Computed values

1. chalcopyrite silver indium disulfide (space group I-42d, #122), r2SCAN-optimized structure: PBE0 computed minimum direct band gap 2.11 eV; vs measured: band gap = 1.9 eV (chalcopyrite, 298 K, low-temperature form)
2. orthorhombic lanthanum scandium oxide (space group Pnma, #62), r2SCAN-optimized structure: G₀W₀@r2SCAN computed minimum direct band gap 6.94 eV; vs measured: band gap = 6.0 eV (onset of optical conductivity)
3. Ba3Bi2TeO9 (space group P-3c1): PBEsol computed minimum direct band gap 2.20 eV
4. lanthanum magnesium titanate (La2MgTiO6) (space group P21/c, #14): B3LYP computed minimum direct band gap 5.18 eV
5. Cs2HgCl4 (space group Pnma): revPBE computed minimum direct band gap 3.14 eV
6. MnSiO3 (space group P21/c): revTPSS computed minimum direct band gap 1.89 eV
7. KVO3 (space group Pbcm): PBE computed minimum direct band gap 3.03 eV; vs measured: band gap = 3.1 eV (powder, 295 K, diffuse reflectance)
8. YCd4O(BO3)3 (space group Cm, #8), r2SCAN-optimized structure: CAM-B3LYP computed minimum direct band gap 7.09 eV
9. Ba2YCu4O8 (space group Cmmm): HSE06+D3 computed minimum direct band gap 1.26 eV
10. cubic aluminium antimonide: HSE06 computed minimum direct band gap 2.26 eV; vs measured: smallest direct gap = 2.2 eV
11. pyrochlore yttrium dititanate: HSE06 computed minimum direct band gap 4.56 eV
12. samarium orthochromite (SmCrO3) (space group Pnma, #62): optB86b-vdW (remark: 4f levels left out) computed minimum direct band gap 1.48 eV